Simulation summary

- Ba5Ta4O15 (P-3m1), +3% biaxial strain in the (0001) plane: HSEsol calculated band gap 4.24 eV [observed: unstrained Ba5Ta4O15 (P-3m1): band gap = 3.98 eV (powder, UV-vis diffuse reflectance)]
- HfRuIrGa (F4̄3m): TM calculated band gap 0.00 eV
- WTaMoRu (P4mm): DFT-r2SCAN calculated band gap 0.00 eV
- FeC2N2S2 (P-1): DFT-HSE06 calculated band gap 2.55 eV [observed: FeC2N2S2 (C2/m): band gap = 3.2 eV (powder, diffuse reflectance)]
- Ga₂AlNAs₂ (I4̄m2), under an applied pressure of 2.5 GPa: HSE12s calculated band gap 0.82 eV
- ZnWO₄ (I4₁/a): DD-RSH-CAM calculated band gap 4.67 eV
- ordered Mg₀.₈Zn₀.₂Se (R3m), under an applied pressure of 1.5 GPa: DFT-PBEsol calculated band gap 1.97 eV
- ZnAlBO₄ (I4̄): DD-r²SCANH calculated band gap 8.06 eV